Calculated properties

Ta$_{2}$Li$_{2}$Se$_{3}$S (space group P3m1, trigonal) by DFT-LDA => computed smallest direct gap 1.337 eV
N$_{3}$I (space group Cmc2$_{1}$, orthorhombic), at 4 GPa by SOGGA11-X => computed smallest direct gap 4.375 eV
InCaBr$_{3}$ (space group R3m, rhombohedral) by GW (G0W0@r²SCAN) => computed smallest direct gap 5.744 eV
cubic InLaO$_{3}$ by RS-DDH => computed smallest direct gap 4.744 eV
UCaBa$_{2}$O$_{6}$ (space group Fm$\bar{3}$m, cubic) by HSE06 hybrid DFT => computed smallest direct gap 4.242 eV, hole mass (harmonic mean over directions) 1.773 m_e
FeC4O4 (space group Ibam), -1% uniaxial strain along [100] by optB88-vdW => computed smallest direct gap 2.156 eV
C$_{12}$H$_{10}$Cl$_{2}$HgN$_{2}$O$_{4}$ (space group P$\bar{1}$, triclinic), -3% biaxial strain in the (001) plane by vdW-DF3-opt2 => computed smallest direct gap 2.275 eV
CsYHgSe3 (space group Cmcm), -0.75% uniaxial strain along [010] by GW (G0W0@HSE06) => computed smallest direct gap 2.818 eV; vs experiment: unstrained CsYHgSe3 (Cmcm): band gap 2.54 eV (single crystal, (001) face, single-crystal optical absorption)
Al$_{3}$In$_{2}$BN$_{6}$ (space group R3, rhombohedral) by HSE12s => computed smallest direct gap 2.892 eV
triclinic tetrathiafulvalene (C$_{6}$H$_{4}$S$_{4}$) by PBEsol+D3(BJ) => computed smallest direct gap 1.571 eV
C$_{3}$H$_{9}$ClSn (space group P2$_{1}$/m, monoclinic) by DD-r²SCANH => computed smallest direct gap 8.100 eV
ferruccite (NaBF4) (space group Cmcm), +1.2% uniaxial strain along [001] by GLLB-SC => computed smallest direct gap 14.66 eV
TaBiBa$_{2}$O$_{6}$ (space group R$\bar{3}$, rhombohedral) by DFT-LDA => computed smallest direct gap 2.429 eV; vs experiment: TaBiBa2O6 (R-3): band gap 3.2 eV (film, 40 nm, optical absorption)
Rb2KAs (space group P63/mmc), +1% biaxial strain in the (0001) plane by r²SCAN-L (remark: doubtful: the gap is so narrow that the bands may be crossed or inverted) => computed smallest direct gap 0.221 eV
HfIn2F8 (space group C2/m) by DD-RSH-CAM => computed smallest direct gap 6.839 eV
Kr (space group Im$\bar{3}$m, cubic) by HSE06+D3 => computed smallest direct gap 8.638 eV; vs experiment: Kr (solid, Fm-3m): band gap 11.7 eV (from Wannier series limit, n=2 and 3 lines, optical exciton series)
MgTe (space group R$\bar{3}$m, rhombohedral) by mTASK => computed smallest direct gap 4.514 eV; vs experiment: MgTe (F-43m): band gap 3.6 eV
Sc$_{2}$Si$_{4}$O$_{11}$ (space group P$\bar{1}$, triclinic) by evGW@r²SCAN => computed smallest direct gap 8.286 eV
HfZr3Se12 (space group Cm), -1.5% uniaxial strain along [010] by rVV10 (remark: doubtful: the gap is so narrow that the bands may be crossed or inverted) => computed smallest direct gap 0.327 eV
C4H10F4GeS2 (space group P21/c) by MS0 => computed smallest direct gap 5.163 eV
C7H4I2Se (space group P21/m), on the lattice of C7H4Br2Se by r²SCAN+D3(BJ)-ATM => computed smallest direct gap 0.804 eV
Bi4Sn3O12 (space group I4/mmm) by HSE06+D3(BJ) => computed smallest direct gap 3.546 eV
Si$_{2}$CN$_{4}$ (space group Aea2, orthorhombic), +0.5% uniaxial strain along [010] by HSE06 hybrid DFT => computed smallest direct gap 5.850 eV, energy relative to the unstrained cell 0.386 meV/atom, uniaxial stress, positive in tension 1.905 GPa
AlAuS$_{2}$ (space group I$\bar{4}$2d, tetragonal) by DFT-LDA => computed smallest direct gap 0.712 eV